- Zr2Ti7O9 (P-62m): DFT-PBE ΔE$_{f}$ -2.56 eV per atom
- Ir$_{2}$Se$_{2}$Te$_{2}$Zn (I4$_{1}$md): DFT-r2SCAN net magnetization 0.00 μB per atom
- AsBe$_{3}$Ca$_{3}$P$_{3}$ (P6$_{3}$mc): DFT-HSE06 calculated VBM–CBM gap 0.00 eV
- hexagonal Li2O2 (P63/mmc): DFT-r2SCAN atomic volume 8.0 Å3/atom; vs expt.: volume = 8.37 Å³/atom (diffraction)
- AgHg$_{4}$IO$_{4}$ (Cc): r2SCAN+rVV10 atomic volume 19.7 Å3/atom
- As$_{2}$Ga$_{2}$Sr (P2/m): DFT-r2SCAN atomic volume 24.4 Å3/atom
- Cr$_{4}$K$_{3}$S$_{8}$ (R-3m): DFT-PBE net magnetization 0.73 μB per atom
- Cd$_{2}$LaPt (Cmcm), compare: mixture: DFT-PBEsol volume V from the PBE functional revised for solids (PBEsol) 22.53 Å3/atom, E$_{form}$ at the PBEsol level -0.674 eV per atom
- AuPbZr$_{6}$ (Pm-3): DFT-r2SCAN ΔE$_{f}$ -0.32 eV per atom
- Li2MgSn (F-43m): DFT-r2SCAN ΔE$_{f}$ -0.40 eV per atom
- MnN$_{5}$V$_{4}$ (R3m): DFT-r2SCAN (remark: the magnetic order is undecided) largest site-resolved magnetic moment 2.66 μ_B, magnetic polarization J 0.41 T, absolute spin polarisation at the Fermi level 0.0 %, magnetic energy difference ΔE = E$_{other}$ − E$_{FM}$ (lowest-energy other order) 0.1 meV per magnetic atom
- DyPtSn (P-62m): DFT-r2SCAN calculated density 12.25 g/cm³, energy relative to competing phases -153 meV per atom, Fermi-level density of states 0.28 per eV per atom
- Li2Fe3O5 (P1), transition: Curie: r2SCAN disordered spins, mean field Curie temperature T$_{C}$ in the mean-field approximation from the spin-disordered state 73 K
- K$_{2}$N$_{2}$Rh (P-3m1): DFT-r2SCAN atomic volume 22.6 Å3/atom
- AgF$_{6}$FeRb (Pmmm): DFT-HSE06 bandgap calculated with the HSE06 hybrid functional 1.50 eV
- CuNaTe$_{4}$Y$_{2}$ (R3m): r2SCAN+rVV10 net magnetization 0.00 μB per atom